Calculated properties

formula; symmetry; theory; r2SCAN E_g w/o SOC [eV]; expt.
Mg2VN3; Cmc21; DFT-r2SCAN; 2.20; -
CuK₃Rb₂As₂; #194; DFT-r2SCAN; 0.51; -
AgIn5Te8; P-42m; DFT-r2SCAN; 0.76; band gap 1.11 eV (optical)
Cd₂GeO₄; #70; DFT-r2SCAN; 1.66; Cd2GeO4 (Pnma): band gap 3.15 eV (powder, photoelectrolysis spectra)
Mo₂Cs₃O₈H; #12; DFT-r2SCAN; 4.73; -
CaPtP₂O₈; #147; DFT-r2SCAN; 2.99; -
CaPdO3; Cmcm; DFT-r2SCAN; 1.09; -
C₁₁H₁₁F₃O₄; #5; DFT-r2SCAN; 4.10; -
TlPdInF6; C2; DFT-r2SCAN; 1.62; -
PtYSb; #216; DFT-r2SCAN; 0.46; band gap 0.16 eV (high-temperature resistivity)
MgAlO₅P; #14; DFT-r2SCAN; 5.88; -
CdCaSi₂O₆; #2; DFT-r2SCAN; 4.20; -
Si2TeSe3; Cm; DFT-r2SCAN; 1.52; -
Ag₃Y₂SbSe₆; #12; DFT-r2SCAN; 0.86; -
Cd₃Tl₂F₈; #12; DFT-r2SCAN; 3.52; -
LiRb₃Si₄; #62; DFT-r2SCAN; 1.77; -